monoclinic Cu2SnS3, uniaxial strain ∥ [001]: -1% by MACE-MPA-0+D3(BJ) (machine-learned potential) → ΔE vs. the undeformed cell 0.346 meV/atom, uniaxial tensile stress (negative in compression) -0.566 GPa
SrPd2In in R-3m by DFT-PBEsol → bulk modulus B 54 GPa
Zr2ZnSi2 in C2/c by DFT-PBEsol → bulk modulus B 143 GPa
Mg2PdAg in P4/mmm by DFT-PBEsol → second-order elastic constant C33 96.77 GPa, second-order elastic constant C44 58.91 GPa, Poisson's ratio ν_H in the Hill approximation 0.339, longitudinal sound speed in the polycrystalline material 4.400 km s⁻¹, transverse elastic wave velocity in the polycrystal 2.173 km s⁻¹, Debye temperature from elastic constants 284.6 K
Ti3S2Se4 in P3m1, (0001) biaxial strain, ε = +1% by BEEF-vdW → density of states within about 0.2 eV of the Fermi energy 0.278 states/eV per atom, ΔE vs. the undeformed cell 1.375 meV/atom, half-trace of the in-plane stress tensor (compression negative) 1.151 GPa
BaSrPd2Ag in C2 by PET-OMAD-S (machine-learned potential) → volume 25 Å³ per atom
SnBr4 in I-42m by r²SCAN+D3(BJ) → volume 36 Å³ per atom [experiment: SnBr4 (P21/c): volume = 38.96 Å³/atom (diffraction)]
LaCoPtAs2 in I-4m2 by optB88-vdW → density of states within about 0.4 eV of the Fermi energy 0.674 states/eV per atom, spin polarization near E_F -16.59 %, largest single-site spin moment (m_max) 1.088 Bohr magnetons
CdPb3Te4 in Pmm2 by DFT-PBEsol → polycrystalline shear modulus in the Voigt-Reuss-Hill approximation 21.87 GPa, Hill Young's modulus E_H 55.26 GPa, Poisson's ratio ν_H in the Hill approximation 0.264, longitudinal sound speed in the polycrystalline material 2.915 km s⁻¹, transverse elastic wave velocity in the polycrystal 1.651 km s⁻¹, Debye temperature from elastic constants 171.8 K
Heusler YAu2In by DFT-PBEsol → intrinsic resistivity at 300 K 20 μΩ cm
LaCu in R-3m by DFT-HSE06 → density of states within about 0.2 eV of the Fermi energy 1.088 states/eV per atom
HfTi2SiC4 in P3m1 by optB88-vdW (remark: doubtful: it includes the strain energy of another functional's geometry) → formation energy per atom -0.3 eV per atom
Mg2Cd3S5 in R-3m, -2% biaxial strain in the (10-10) plane by DFT-r2SCAN → static relative permittivity 20
Hf4Al2CF in P-3m1 by MS-PBEl → density of states within about 0.2 eV of the Fermi energy 0.477 states/eV per atom
Al3B2As5 in Imm2 by DFT (LDA) (remark: doubtful: it includes the strain energy of another functional's geometry) → formation energy per atom -0.1 eV per atom
KMgZnBO3Br2 in R3 by vdW-DF-cx → volume 23 Å³ per atom
B2 PdAl in Pm-3m, +2.4% biaxial strain in (001), no Poisson relaxation by DFT-PBEsol → lowest optical-branch frequency at the BZ center (negative for an imaginary mode) 207.1 cm-1
TaTiSi2P2 in P4mm by AM05 → volume 14 Å³ per atom
AgGaGeSe4 in I-4 by WC → hole conductivity effective mass (directional harmonic mean) 0.234 m_e, polycrystalline shear modulus in the Voigt-Reuss-Hill approximation 18.87 GPa, Hill Young's modulus E_H 48.38 GPa, second-order elastic constant C11 50.23 GPa, second-order elastic constant C12 25.12 GPa
Ni3Sn-type Ni3In, +4.5% biaxial strain in (11-20), no Poisson relaxation by WC → total magnetic moment per atom 0.1 Bohr magnetons per atom
Hf3ZrZn2N2 in Cm by DFT-PBEsol → formation energy per atom -1.0 eV per atom
Fe3PbSb2 in P-6m2 by DFT-PBEsol → second-order elastic constant C13 48.98 GPa, second-order elastic constant C33 139.1 GPa, second-order elastic constant C44 45.00 GPa, largest single-site spin moment (m_max) 2.200 Bohr magnetons, Poisson's ratio ν_H in the Hill approximation 0.284, longitudinal sound speed in the polycrystalline material 3.988 km s⁻¹
Sc2Si2O7 in P21/c by DFT-PBEsol (remark: without LO-TO splitting) → ω_max(Γ) 1179 cm-1
NaHSe in R3m by DFT-PBEsol → formation energy per atom -0.6 eV per atom [experiment: NaHSe (phase not stated): formation enthalpy = -27.8 kcal/mol (298 K)]
Zn3SSeTe in Imm2 by DFT-PBEsol → volume 23 Å³ per atom
Ba3Ca2SnS6 in C2 by r²SCAN+rVV10+SOC → effective mass of electrons 0.48 m_e
Hf4PtCo in P4/mmm by DFT-r2SCAN → formation energy per atom -0.5 eV per atom
BiSe2S3F in P1 by rVV10 (remark: without LO-TO splitting) → ω_max(Γ) 420 cm-1
Y2CuAl in Fm-3m by DFT-PBEsol → lowest optical-branch frequency at the BZ center (negative for an imaginary mode) 59.87 cm-1
Na2AlInH8 in Amm2 by PBEsol+SOC (remark: doubtful) → hole conductivity effective mass (directional harmonic mean) 1.304 m_e
1T-TiS2 in P-3m1 by HSE12s → theoretical E_gap 0.7 eV [experiment: band gap = 0.3 eV (give or take 0.1, an indirect gap, at an unstated temperature, by angle-resolved photoemission, on a nearly stoichiometric sample)]
CsHBrI in Pm by rSCAN (remark: doubtful: it includes the strain energy of another functional's geometry) → formation energy per atom -1.1 eV per atom